According to DFT-PBE, a 2D form of ordered W0.5Mo0.5S2 has a length of lattice vector a of 3.186 Å, a b lattice parameter of 5.519 Å, a mean nearest-neighbour (NN) spacing of 2.414 Å, a thickness excluding van der Waals radii of 3.133 Å, a shortest bond length from W to its first coordination sphere of 2.411 Å and a first-shell W bond distance (max.) of 2.418 Å.
At the DFT-r2SCAN level, WMoN2 (space group Pmm2) (-0.75% uniaxial strain along [010]) shows a length of lattice vector a of 2.866 Å, a b lattice parameter of 2.852 Å, a c-axis lattice parameter of 4.976 Å, a mass density of 12.57 g cm⁻³, a mean nearest-neighbour (NN) spacing of 2.167 Å and a shortest bond length from W to its first coordination sphere of 2.150 Å.
At the DFT (LDA) level, trigonal Cd3SeTe2 (space group P3m1) (-3.6% axial strain in the [0001] direction) shows a length of lattice vector a of 4.502 Å, a c-axis lattice parameter of 10.49 Å, a mass density of 6.053 g cm⁻³, a mean nearest-neighbour (NN) spacing of 2.683 Å, a shortest bond length from Se to its first coordination sphere of 2.592 Å and a first-shell Se bond distance (max.) of 2.670 Å.
According to rev-vdW-DF2, herzenbergite (tin monosulfide) (biaxially strained by +3% in the (100) plane) has a length of lattice vector a of 11.12 Å, a b lattice parameter of 4.144 Å, a c-axis lattice parameter of 4.447 Å, a mass density of 4.885 g cm⁻³, a mean nearest-neighbour (NN) spacing of 2.652 Å and a shortest bond length from Sn to its first coordination sphere of 2.652 Å. When SnS (Pnma) is measured, a = 11.2, b = 3.987, c = 4.334 Å (diffraction, on the paper's own axes). When unstrained SnS (orthorhombic, Pnma) is measured, the density is 5.22 g/cm³ (298 K).
According to DFT-PBE, rhombohedral Mo3NbTa (space group R3m) has a length of lattice vector a of 4.538 Å, a c-axis lattice parameter of 14.02 Å, a mass density of 11.20 g cm⁻³, a mean nearest-neighbour (NN) spacing of 2.754 Å, a shortest bond length from Ta to its first coordination sphere of 2.771 Å and a first-shell Ta bond distance (max.) of 3.204 Å.
At the rev-vdW-DF2 level, monoclinic Sn2VMoSe8 (space group Pm) (biaxially strained by -0.8% in the (001) plane) shows a length of lattice vector a of 8.758 Å, a b lattice parameter of 3.515 Å, a c-axis lattice parameter of 9.026 Å, a mass density of 6.075 g cm⁻³, a mean nearest-neighbour (NN) spacing of 2.591 Å and a shortest bond length from V to its first coordination sphere of 2.450 Å.
At the DFT-PBEsol level, orthorhombic Al3Sc4N7 (space group Immm) (biaxially strained by +2.4% in the (001) plane) shows a length of lattice vector a of 3.095 Å, a b lattice parameter of 4.471 Å, a c-axis lattice parameter of 21.04 Å, a mass density of 4.093 g cm⁻³, a mean nearest-neighbour (NN) spacing of 2.132 Å and a shortest bond length from Al to its first coordination sphere of 2.055 Å.
According to rev-vdW-DF2, CrS2 (space group P-3m1) (-1.2% uniaxial strain along [1-100]) has a length of lattice vector a of 3.281 Å, a c-axis lattice parameter of 5.323 Å, a mass density of 3.857 g cm⁻³, a mean nearest-neighbour (NN) spacing of 2.331 Å, a shortest bond length from Cr to its first coordination sphere of 2.331 Å and a first-shell Cr bond distance (max.) of 2.338 Å.
According to PBE+D3(BJ), TaSe2 (space group P63/mmc) has a length of lattice vector a of 3.425 Å, a c-axis lattice parameter of 12.70 Å, a mass density of 8.725 g cm⁻³, a mean nearest-neighbour (NN) spacing of 2.596 Å, a shortest bond length from Ta to its first coordination sphere of 2.596 Å and a first-shell Ta bond distance (max.) of 2.596 Å. As measured, TaSe2 (P63/mmc) has a = 3.431 Å (2H) and a density of 8.66 g/cm³ (2H).
According to DFT-PBEsol, rhombohedral NiCo (space group R-3m) has a length of lattice vector a of 2.440 Å, a c-axis lattice parameter of 12.05 Å, a mass density of 9.427 g cm⁻³ and a mean nearest-neighbour (NN) spacing of 2.440 Å.
According to DFT-PBEsol, rhombohedral MnPd2Co2 (space group R3m) has a length of lattice vector a of 2.668 Å, a c-axis lattice parameter of 31.16 Å, a mass density of 9.998 g cm⁻³, a mean nearest-neighbour (NN) spacing of 2.507 Å, a shortest bond length from Co to its first coordination sphere of 2.405 Å and a first-shell Co bond distance (max.) of 2.668 Å.
At the DFT (LDA) level, monoclinic ordered Zr0.25Ti0.75O2 (space group C2/m) shows a length of lattice vector a of 9.194 Å, a b lattice parameter of 6.018 Å, a c-axis lattice parameter of 4.631 Å, a mass density of 4.703 g cm⁻³, a mean nearest-neighbour (NN) spacing of 1.947 Å and an interaxial angle β in the conventional cell of 90.50 °.
According to DFT-PBEsol, rhombohedral GaInS3 (space group R32) (biaxially strained by -0.8% in the (0001) plane) has a length of lattice vector a of 6.314 Å, a c-axis lattice parameter of 17.15 Å, a mass density of 4.725 g cm⁻³, a mean nearest-neighbour (NN) spacing of 2.464 Å, a shortest bond length from Ga to its first coordination sphere of 2.410 Å and a first-shell Ga bond distance (max.) of 2.525 Å.
According to PBE+U, rhombohedral Ag3PtGd3 (space group R-3) has a length of lattice vector a of 13.91 Å and a c-axis lattice parameter of 5.953 Å.
According to DFT-PBEsol, rhombohedral In2CS (space group R3m) has a length of lattice vector a of 3.795 Å, a c-axis lattice parameter of 19.82 Å, a mass density of 5.515 g cm⁻³, a mean nearest-neighbour (NN) spacing of 2.269 Å, a shortest bond length from C to its first coordination sphere of 2.151 Å and a first-shell C bond distance (max.) of 2.230 Å.
According to DFT-PBE, hexagonal ZrSiC2 (space group P6_3mc) (biaxially strained by +0.75% in the (0001) plane) has a length of lattice vector a of 3.338 Å, a c-axis lattice parameter of 11.26 Å, a mass density of 4.380 g cm⁻³, a mean nearest-neighbour (NN) spacing of 1.987 Å, a shortest bond length from Si to its first coordination sphere of 1.905 Å and a first-shell Si bond distance (max.) of 2.008 Å.
At the DFT-PBEsol level, orthorhombic ordered Zr0.5Ti0.5Si2 (space group F222) shows a length of lattice vector a of 4.922 Å, a b lattice parameter of 8.418 Å, a c-axis lattice parameter of 8.726 Å, a mass density of 4.618 g cm⁻³, a mean nearest-neighbour (NN) spacing of 2.587 Å and a shortest bond length from Si to its first coordination sphere of 2.571 Å.
At the DFT-PBE level, Mn3AlC (space group Pm-3m) (no spin) shows a length of lattice vector a of 3.783 Å, a mass density of 6.249 g cm⁻³ and a mean nearest-neighbour (NN) spacing of 2.048 Å. Measurements on Mn3AlC (cubic antiperovskite, Pm-3m) find a = 3.856 Å.
According to DFT-r2SCAN, tetragonal IrLaSi3 (space group I4mm) has a length of lattice vector a of 4.287 Å, a c-axis lattice parameter of 9.872 Å, a mass density of 7.603 g cm⁻³, a mean nearest-neighbour (NN) spacing of 2.541 Å, a shortest bond length from Si to its first coordination sphere of 2.386 Å and a first-shell Si bond distance (max.) of 2.610 Å. Measurements on it find a = 4.282, c = 9.839 Å.
According to DFT (LDA), orthorhombic NiCoWMn (space group Fmmm) (biaxially strained by -1.5% in the (001) plane) has a length of lattice vector a of 4.867 Å, a b lattice parameter of 7.229 Å, a c-axis lattice parameter of 10.01 Å, a mass density of 13.44 g cm⁻³, a mean nearest-neighbour (NN) spacing of 2.404 Å and a shortest bond length from W to its first coordination sphere of 2.445 Å.
At the PBE+U level, triclinic CoY4O7 (space group P-1) shows a length of lattice vector a of 6.686 Å, a b lattice parameter of 7.034 Å and a c-axis lattice parameter of 7.761 Å.
At the DFT-PBEsol level, beta-NaS (space group P63/mmc) (+3% biaxial strain in the (11-20) plane) shows a length of lattice vector a of 4.537 Å, a c-axis lattice parameter of 10.34 Å, a mass density of 2.035 g cm⁻³, a mean nearest-neighbour (NN) spacing of 2.522 Å, a shortest bond length from S to its first coordination sphere of 2.162 Å and a first-shell S bond distance (max.) of 2.162 Å. When unstrained NaS (β, Li2O2 type, P63/mmc) is measured, a = 4.494, c = 10.228 Å (X-ray diffraction) and the density is 2.05 g/cm³.
At the DFT-PBEsol level, trigonal ordered Cd0.5Zn0.5Se (space group P3m1) (biaxially strained by +1% in the (0001) plane) shows a length of lattice vector a of 4.170 Å, a c-axis lattice parameter of 6.789 Å, a mass density of 5.454 g cm⁻³, a mean nearest-neighbour (NN) spacing of 2.501 Å, a shortest bond length from Se to its first coordination sphere of 2.443 Å and a first-shell Se bond distance (max.) of 2.632 Å.
According to DFT-PBEsol, trigonal Mo3W2TaN6 (space group P3m1) (biaxially strained by +1.5% in the (11-20) plane) has a length of lattice vector a of 2.972 Å, a c-axis lattice parameter of 18.99 Å, a mass density of 10.71 g cm⁻³, a mean nearest-neighbour (NN) spacing of 1.991 Å, a shortest bond length from Mo to its first coordination sphere of 1.967 Å and a first-shell Mo bond distance (max.) of 2.066 Å.